Simulation summary

Mg$_{3}$Ru (P6$_{3}$/mmc, No. 194) / GGA-PBEsol / lattice constant a 5.859 Å / lattice constant c 4.635 Å / density 4.193 g/cm³ / mean distance to the nearest neighbour 2.788 Å
AgInSe$_{2}$ (silver indium diselenide) (R-3m, No. 166), +1.5% uniaxial strain along [1-100] / r²SCAN / volume 22.8 Å³/atom [experimental value: unstrained AgInSe2 (I-42d): volume 27.00 Å³/atom (diffraction)]